Simulation summary

According to DFT-LDA, TaNbAl6 (space group C2/m) (P = 2 GPa) has a density of states within about 0.2 eV of the Fermi level of 0.133 states/eV per atom.
In experiments on SrTiO3 (Pm-3m), the volume is 11.85 Å³/atom (diffraction). According to MACE-MPA-0 (machine-learned potential), SrTiO3 (space group R3m) has a volume of 12.4 Å³ per atom.
At the DFT-LDA level, potassium lutetium sulfide (space group R-3m) (P = 1 GPa) shows a mean electron mass of 0.45 electron masses.
At the MACE-MPA-0 (machine-learned potential) level, GaAl3O6 (space group R3) shows a volume of 9.0 Å³ per atom.
At the GFN1-xTB (tight binding) level, AlB3N4 (space group Imm2) (at 0.5 GPa) (remark: doubtful: it relaxed to a cell whose proportions differ from the given one's by over 8%) shows a volume of 11.0 Å³ per atom.
At the rSCAN level, Li2TaNbO6 (space group C2) (+3% [001] uniaxial strain) shows a computed band gap of 4.30 eV.
At the revPBE+D3(BJ) level, hcp silver (space group P63/mmc) ((0001)-plane biaxial strain: -3%) (remark: without LO-TO splitting) shows a top optical phonon of 196 cm⁻¹.
At the GW (G₀W₀@PBE) level, Zn3SeTe2 (space group I-4m2) shows a computed smallest direct gap of 1.937 eV.